[SevenNet-l3i5 (machine-learned potential)] monoclinic lutetium stannate (C2/m, #12) (remark: without LO-TO splitting): highest zone-center phonon = 863 cm⁻¹
[HSE06] hexagonal PbSn2Si (P-6m2, #187), -2% [0001] uniaxial strain: lowest optical phonon at the zone centre (negative if imaginary) = 20.90 cm⁻¹
[r²SCAN+rVV10] W3HfSe4Te4 (Pmm2): volume = 24.2 Å³ per atom
[LDA] niobium indium carbide MAX phase: volume = 15.1 Å³ per atom
[r²SCAN] orthorhombic Pb4SeS2Te (Pmmm, #47): volume = 29.6 Å³ per atom
[HSE06] orthorhombic Al2RhRu2Ti (Cmmm, #65): elastic Debye temperature = 540.8 K
[MS1] monoclinic NbBaSbO6 (Cm, #8): calculated band gap = 3.44 eV
[r²SCAN] tetragonal PtPd2Sc3 (P4/mmm, #123): volume = 17.8 Å³ per atom
[LDA] HgMoO4 (C2/c) (remark: doubtful: it relaxed to a cell whose proportions differ from the given one's by over 8%): volume = 12.9 Å³ per atom; vs expt.: volume 13.58 Å³/atom (diffraction)
[r²SCAN] cubic RhMnTe (F-43m, #216): elastic constant C12 = 98.48 GPa, elastic constant C44 = 33.95 GPa, largest spin moment on one atom = 4.146 μB, Poisson's ratio (Hill average) = 0.382, longitudinal speed of sound in a polycrystal = 4.316 km/s, transverse speed of sound in a polycrystal = 1.884 km/s
[r²SCAN+D3(BJ)-ATM] MgBe2ZnSe3S (Cm): volume = 19.6 Å³ per atom
[MACE-MPA-0 (machine-learned potential)] Nb3V3C5N (P4/mmm): lowest optical phonon at the zone centre (negative if imaginary) = 82.29 cm⁻¹
[B3PW91] trigonal silver aluminum selenide (P3m1, #156), -1.5% (0001) biaxial strain, out-of-plane dimension fixed: calculated smallest direct gap = 2.239 eV; vs expt.: unstrained AgAlSe2 (I-42d): band gap 2.55 eV
[revTPSS] hexagonal NiBa (P63/mmc, #194): density of states within about 0.2 eV of the Fermi level = 0.823 states/eV per atom
[r²SCAN] CsCuAlF6 (C2), on the lattice of CsAgAlF6: largest spin moment on one atom = 0.786 μB
[PBEsol] orthorhombic Al2BaS2Se2 (Cccm, #66) (remark: doubtful): electron effective mass = 0.63 electron masses
[HSE06] cubic Mo3V (Fm-3m, #225), lattice parameters set to NbMo3 values: calculated band gap = 0.00 eV
[r²SCAN] tetragonal SnAg5Sb (P4/mmm, #123): density = 8.875 g/cm³, mean distance to the nearest neighbour = 2.861 Å, lattice constant a = 4.505 Å, lattice constant c = 7.190 Å, mean distance from the Ag site to its first shell of neighbours = 3.014 Å
[LDA] rhombohedral ordered AlP0.5As0.5 (R-3m, #166): volume = 16.7 Å³ per atom
[HSE06] orthorhombic Pd3Mo (Pmmn, #59): elastic Debye temperature = 358.8 K
[r²SCAN] Fe2CrCSn (P4/mmm), +1.5% uniaxial strain along [001]: magnetic moment = 1.34 μB per atom
[AM05] orthorhombic ordered In0.25Ga0.75As (Pmm2, #25), biaxial ε∥ = -0.5%, (010) plane: energy relative to the unstrained cell = 0.504 meV/atom, mean in-plane stress, positive in tension = -0.673 GPa
[AFQMC] SrCaS2 (R-3m): cohesive energy = 4.849 eV/atom
[r²SCAN] rhombohedral strontium digermanide (R-3m, #166) (remark: doubtful): phonon-limited resistivity at 300 K = 51.9 μΩ cm